We ran LDA on the (110) surface of OsRuAl4 (C2/m) (5.9 Å film) (remark: doubtful: it includes the strain energy of another functional's geometry) and found that its surface formation energy is 2.6 J m-2.
We ran PBE0@PBE on a (0 0 1)-oriented surface of pyrite-type MgF2 (slab thickness = 5.0 Å) and found that its conduction band minimum below the vacuum level is 1.9 eV.
We ran PBE+D3(BJ) on an As atom occupying a Te lattice site (next to 1 Bi and 2 Sb) in BiSbTe3 (Cm) (8.33% As-doped) and found that its density of states N(E) averaged over approximately E_F ± 0.4 eV is 0.245 states/eV per atom.
We ran PBEsol on a neutral Hf vacancy in a sheet of HfNBr (vs. pure elements, 24 atoms/cell) and found that its formation enthalpy is 12.6 eV.
When a neutral Pd vacancy in SrPd2Ge2 (I4/mmm) (25-atom cell, from the pure elements) is calculated with PBE, the formation enthalpy is 1.5 eV.
When a (11-20)-oriented surface of ZnMgO2 (R-3m) (slab thickness = 5.9 Å) is calculated with HSE06@PBE, the calculated VBM–CBM gap is 2.8 eV. As measured, ZnMgO2 (alloy, P63mc) has a band gap of 4.5 eV (film).
When a (0 1 0)-oriented surface of Ni2Pd4Si3 (Amm2) (slab thickness = 10.6 Å) is calculated with r2SCAN, the density of states N(E) averaged over approximately E_F ± 0.2 eV is 0.281 states/eV per atom.
We ran PBEsol on a (1 1 0)-oriented surface of NaCl-type CdSe (slab thickness = 6.0 Å) and found that its mean nearest-neighbour (NN) spacing is 2.763 Å, its slab thickness between the outermost nuclei is 3.946 Å and its smallest interatomic separation is 2.724 Å.